Formula & Space group & Theory & Volume at 300 K with vibrations by r2SCAN [Å³ per atom] & measured \\
\hline
ZrMoP & P-62m & r2SCAN, at 300 K with vibrations & 16.08 & - \\
TmZn2 & No. 74 & r2SCAN, at 300 K with vibrations & 19.08 & volume 19.50 Å³/atom (diffraction) \\
BaCu2SSe & No. 107 & r2SCAN, at 300 K with vibrations & 20.78 & - \\
M-fergusonite samarium niobate & - & r2SCAN, at 300 K with vibrations & 13.12 & - \\